Computed values

DD-RSH-CAM predicts that pyrochlore Lu2Hf2O7 in Fd-3m has a calculated smallest direct gap of 5.613 eV.
MACE-MPA-0+D3(BJ) (machine-learned potential) gives TlGaO2Cl2 in C2/c, monoclinic a bulk modulus of 32 GPa.
SevenNet-l3i5 (machine-learned potential) predicts that Nb3B4 in Immm, orthorhombic has a volume of 10.6 Å³ per atom. When it is measured, the volume is 10.97 Å³/atom (diffraction).
N12 gives In4N3P in Cm, monoclinic a volume of 17.5 Å³ per atom.
hybrid DFT (HSE06) predicts that TaRhNi2 in I4/mmm, tetragonal has a mean Fermi velocity of 3.921 10⁵ m/s.
DFT (LDA) gives LaGaZn in C2/m, monoclinic (lattice fixed to that of LaGaAl) a density of states within about 0.2 eV of the Fermi level of 0.683 states/eV per atom.
DFT (r2SCAN) predicts that gallium nitride (+2.4% [11-20] uniaxial strain) has a lattice constant a of 3.189 Å, a lattice constant c of 5.173 Å, a density of 6.009 g/cm³, a mean distance to the nearest neighbour of 1.952 Å, a shortest distance from Ga to its first shell of neighbours of 1.952 Å and a longest distance from Ga to its first shell of neighbours of 1.963 Å. Experiment gives unstrained GaN (P63mc) a density of 6.095 g/cm³. Experiment gives unstrained GaN (hexagonal, P63mc) a = 3.19, c = 5.18 Å.
DFT (PBEsol) gives delafossite copper indium oxide (+1% [0001] uniaxial strain) an energy relative to the unstrained cell of 0.968 meV/atom and a uniaxial stress, positive in tension of 2.507 GPa.
DFT (LDA) gives chalcopyrite copper gallium sulfide in I-42d, tetragonal (-2% [110] uniaxial strain) an energy relative to the unstrained cell of 2.568 meV/atom and a uniaxial stress, positive in tension of -2.268 GPa.
DFT (r2SCAN) gives ScMnAsO in P4/nmm, tetragonal ((001)-plane biaxial strain: +1%) a strain normal to the (001) plane of -0.900 %.
hybrid DFT (HSE06) predicts that gamma-sodium aluminate has a calculated band gap of 5.47 eV.
DFT (r2SCAN) gives Sr3Sc2O5Se in P4/mmm (remark: doubtful) a mean electron mass of 0.54 electron masses.